DFT results

ordered BaZn2AlSi0.5Ge0.5 in Amm2, uniaxial [001] strain of -2.25% by r2SCAN meta-GGA → lattice parameter a 6.383 Å, b-axis lattice constant 6.419 Å, unit-cell parameter c 10.52 Å, D_calc 5.322 g/cm^3, mean NN distance 2.744 Å, minimum distance from Ge to its nearest neighbors 2.599 Å
NbRhCo2 in P4/mmm by DFT (PBEsol) → lattice parameter a 3.701 Å, unit-cell parameter c 3.641 Å, D_calc 10.45 g/cm^3, mean NN distance 2.596 Å
SrTiO3 in P21/m, -3% uniaxial strain along [001] by r2SCAN meta-GGA → lattice parameter a 5.840 Å, b-axis lattice constant 3.907 Å, unit-cell parameter c 7.602 Å, D_calc 3.795 g/cm^3, mean NN distance 1.941 Å, minimum distance from Ti to its nearest neighbors 1.759 Å [experiment: unstrained SrTiO3 (isometric, Pm-3m): density = 5.13 g/cm³ (single crystal)]
Mg4Zn3O7 in I4/mmm by r2SCAN meta-GGA → lattice parameter a 2.990 Å, unit-cell parameter c 29.69 Å, D_calc 5.071 g/cm^3, mean NN distance 2.098 Å, minimum distance from Zn to its nearest neighbors 2.114 Å, longest Zn–X distance (X = first-shell neighbor) 2.172 Å
Si3C in P3m1 by r2SCAN meta-GGA → lattice parameter a 3.413 Å, unit-cell parameter c 17.57 Å, D_calc 2.705 g/cm^3, mean NN distance 2.027 Å, minimum distance from C to its nearest neighbors 1.913 Å, longest C–X distance (X = first-shell neighbor) 2.049 Å
MgCrH6 in R-3 by DFT (PBEsol) (remark: doubtful) → lattice parameter a 4.871 Å
beta′-molybdenum trioxide, biaxial ε_∥ = -2%, (001) plane by DFT (PBEsol) → lattice parameter a 7.112 Å, b-axis lattice constant 7.495 Å, unit-cell parameter c 10.57 Å, D_calc 4.547 g/cm^3, mean NN distance 1.769 Å, minimum distance from Mo to its nearest neighbors 1.724 Å [experiment: MoO3 (P21/c): a = 7.425 Å (neutron powder diffraction, on the paper's own axes); unstrained MoO3 (orthorhombic, Pnma): density = 4.71 g/cm³]
Fe3CoSn8 in P422 by r2SCAN meta-GGA → lattice parameter a 6.524 Å, unit-cell parameter c 5.426 Å, D_calc 8.455 g/cm^3, mean NN distance 2.745 Å
SrTiSb in I4/mmm, +0.5% biaxial strain in the (110) plane by r2SCAN meta-GGA → lattice parameter a 4.391 Å, unit-cell parameter c 17.37 Å, D_calc 5.103 g/cm^3, mean NN distance 3.029 Å, minimum distance from Sb to its nearest neighbors 2.916 Å, longest Sb–X distance (X = first-shell neighbor) 3.274 Å
InGa4N2As3 in R3m by r2SCAN meta-GGA → lattice parameter a 3.742 Å, unit-cell parameter c 46.82 Å, D_calc 5.671 g/cm^3, mean NN distance 2.217 Å, minimum distance from As to its nearest neighbors 2.353 Å, longest As–X distance (X = first-shell neighbor) 2.543 Å
CuAu-ordered Ga0.5Al0.5N, under 6 GPa pressure by r2SCAN meta-GGA → lattice parameter a 3.112 Å, unit-cell parameter c 4.382 Å, D_calc 4.880 g/cm^3, mean NN distance 1.889 Å, minimum distance from Al to its nearest neighbors 1.874 Å, longest Al–X distance (X = first-shell neighbor) 1.874 Å
1T-titanium diselenide, uniaxial [1-100] strain of +1.2% by r²SCAN+D3(BJ) → lattice parameter a 3.564 Å, unit-cell parameter c 6.019 Å, D_calc 5.199 g/cm^3, mean NN distance 2.546 Å, minimum distance from Ti to its nearest neighbors 2.546 Å, longest Ti–X distance (X = first-shell neighbor) 2.556 Å [experiment: unstrained TiSe2 (CdI2 type, P-3m1): a = 3.535 Å; unstrained TiSe2 (hexagonal, P-3m1): density = 5.26 g/cm³]
Cr2AlC (chromium aluminum carbide) in C2/m by DFT (PBEsol) → lattice parameter a 4.864 Å, b-axis lattice constant 2.809 Å, unit-cell parameter c 6.623 Å, D_calc 5.411 g/cm^3, mean NN distance 2.126 Å, average distance from Al to its 12 nearest neighbors 2.751 Å [experiment: Cr2AlC (P63/mmc): density = 5.24 g/cm³ (theoretical density from lattice parameters)]
Bi2OS2 in Ibam by r2SCAN meta-GGA → lattice parameter a 6.871 Å, b-axis lattice constant 11.29 Å, unit-cell parameter c 5.733 Å, D_calc 7.438 g/cm^3, mean NN distance 2.459 Å, average distance from Bi to its 2 nearest neighbors 2.343 Å
Mg2HfZr7Zn2 in I4mm, +3% uniaxial strain along [001] by r2SCAN meta-GGA → lattice parameter a 4.499 Å, unit-cell parameter c 25.94 Å, D_calc 6.301 g/cm^3, mean NN distance 3.023 Å, minimum distance from Hf to its nearest neighbors 2.898 Å, longest Hf–X distance (X = first-shell neighbor) 3.182 Å
MgScPdIn in F-43m by r2SCAN meta-GGA → lattice parameter a 6.740 Å, D_calc 6.303 g/cm^3, mean NN distance 2.918 Å
Mg2ZrN2 in P-3m1 by r2SCAN meta-GGA → lattice parameter a 3.197 Å, unit-cell parameter c 7.731 Å, D_calc 4.074 g/cm^3, mean NN distance 2.238 Å, minimum distance from Mg to its nearest neighbors 2.238 Å, longest Mg–X distance (X = first-shell neighbor) 2.238 Å
LaRh2NiB in P4/mmm by r2SCAN meta-GGA → lattice parameter a 4.263 Å, unit-cell parameter c 4.079 Å, D_calc 9.277 g/cm^3, mean NN distance 2.258 Å, average distance from Ni to its 2 nearest neighbors 2.039 Å
MgSc2In in C2/m by r2SCAN meta-GGA → lattice parameter a 6.476 Å, b-axis lattice constant 6.474 Å, unit-cell parameter c 4.281 Å, D_calc 4.238 g/cm^3, mean NN distance 3.134 Å, average distance from Mg to its 12 nearest neighbors 3.169 Å
GeCu2O4 in C2/c, +2.4% uniaxial strain along [100] by HSE06 hybrid DFT → lattice parameter a 7.948 Å, b-axis lattice constant 7.949 Å, unit-cell parameter c 9.653 Å, D_calc 5.746 g/cm^3, mean NN distance 1.824 Å, minimum distance from Cu to its nearest neighbors 1.952 Å
BaSnO3 (barium stannate) in R-3 by r2SCAN meta-GGA → lattice parameter a 5.690 Å, unit-cell parameter c 17.31 Å, D_calc 6.241 g/cm^3, mean NN distance 2.175 Å, average distance from Sn to its 6 nearest neighbors 2.098 Å [experiment: BaSnO3 (Pm-3m): density = 7.24 g/cm³]
CaRuO4 in I41/a, biaxial ε_∥ = -1%, (001) plane by HSE06 hybrid DFT → lattice parameter a 5.153 Å, unit-cell parameter c 11.68 Å, D_calc 4.394 g/cm^3, mean NN distance 1.870 Å, minimum distance from O to its nearest neighbors 1.758 Å, longest O–X distance (X = first-shell neighbor) 1.758 Å
ordered Cd0.5Mg0.5S in Pmn21, uniaxial [001] strain of -1.2% by r2SCAN meta-GGA → lattice parameter a 4.101 Å, b-axis lattice constant 8.194 Å, unit-cell parameter c 5.695 Å, D_calc 3.485 g/cm^3, mean NN distance 2.470 Å, minimum distance from S to its nearest neighbors 2.443 Å
HfSnO4 in P21/c by r2SCAN meta-GGA → lattice parameter a 5.777 Å, b-axis lattice constant 4.790 Å, unit-cell parameter c 5.762 Å, D_calc 8.128 g/cm^3, mean NN distance 2.064 Å, angle between the a and c axes of the conventional cell 112.2 °
NbPtCu4 in F-43m by r2SCAN meta-GGA → lattice parameter a 6.756 Å, D_calc 11.68 g/cm^3, mean NN distance 2.524 Å, minimum distance from Pt to its nearest neighbors 2.800 Å, longest Pt–X distance (X = first-shell neighbor) 2.925 Å
In4AlAs3Sb2 in Imm2 by r2SCAN meta-GGA → lattice parameter a 4.382 Å, b-axis lattice constant 4.401 Å, unit-cell parameter c 30.96 Å, D_calc 5.309 g/cm^3, mean NN distance 2.661 Å
K3WO3F3 in R3 by r2SCAN meta-GGA → lattice parameter a 6.230 Å, unit-cell parameter c 15.25 Å, D_calc 3.946 g/cm^3, mean NN distance 2.131 Å
Mo2RuNi in P4/mmm by r2SCAN meta-GGA → lattice parameter a 3.795 Å, unit-cell parameter c 3.821 Å, D_calc 10.61 g/cm^3, mean NN distance 2.683 Å
TiSnS4 in P-3m1, biaxial ε_∥ = +2.25%, (0001) plane by r²SCAN+D3(BJ) → lattice parameter a 3.624 Å, unit-cell parameter c 11.46 Å, D_calc 3.755 g/cm^3, mean NN distance 2.515 Å, minimum distance from S to its nearest neighbors 2.470 Å, longest S–X distance (X = first-shell neighbor) 2.559 Å
V6Mo3MnCr2 in Cmmm, +2.4% uniaxial strain along [010] by r2SCAN meta-GGA → lattice parameter a 4.135 Å, b-axis lattice constant 12.91 Å, unit-cell parameter c 5.950 Å, D_calc 7.865 g/cm^3, mean NN distance 2.527 Å, minimum distance from Mn to its nearest neighbors 2.506 Å
SrRuIrSe6 in P312 by DFT (PBEsol) → lattice parameter a 6.867 Å, unit-cell parameter c 4.970 Å, D_calc 6.994 g/cm^3, mean NN distance 2.537 Å
Ti4IrAg in P4/mmm by r2SCAN meta-GGA → lattice parameter a 3.015 Å, unit-cell parameter c 10.76 Å, D_calc 8.350 g/cm^3, mean NN distance 2.751 Å, minimum distance from Ti to its nearest neighbors 2.677 Å, longest Ti–X distance (X = first-shell neighbor) 3.415 Å